Computed values

compound	symmetry	case	theory	computed widest band gap in the vicinity of the Fermi level [eV]	computed highest occupied to lowest unoccupied eigenvalue gap [eV]	measured
hexagonal WSeS	P-6m2, no. 187	Cl at the S position, sublattice concentration 1/8	mBJ	0.620	0.000	WSeS (P3m1): optical gap = 1.84 eV (film, 1 layer, photoluminescence band centre)
monoclinic Ga3Al4N7	Cm, no. 8	-	DFT (LDA)	2.966	2.966	-